{"compound": "tetragonal V2CN", "space_group": "P4/mmm", "system": "(110) biaxial strain, ε = -1.6%", "method": "PBEsol", "calculated electronic band gap [eV]": 0.00}
{"compound": "h-BN", "space_group": "P63/mmc", "method": "rev-vdW-DF2", "calculated electronic band gap [eV]": 3.49, "experiment": "band gap = 6.4 eV (hexagonal, approximate)"}
{"compound": "orthorhombic Fe6CoNi", "space_group": "Amm2", "method": "SCAN", "calculated electronic band gap [eV]": 0.00}
{"compound": "orthorhombic Ba2BiTaO6", "space_group": "Pmm2", "system": "+4.5% (100) biaxial strain, out-of-plane dimension fixed", "method": "HSE06@PBE", "calculated electronic band gap [eV]": 3.08, "experiment": "Ba2BiTaO6 (R-3): band gap = 3.2 eV (film, 40 nm, optical absorption)"}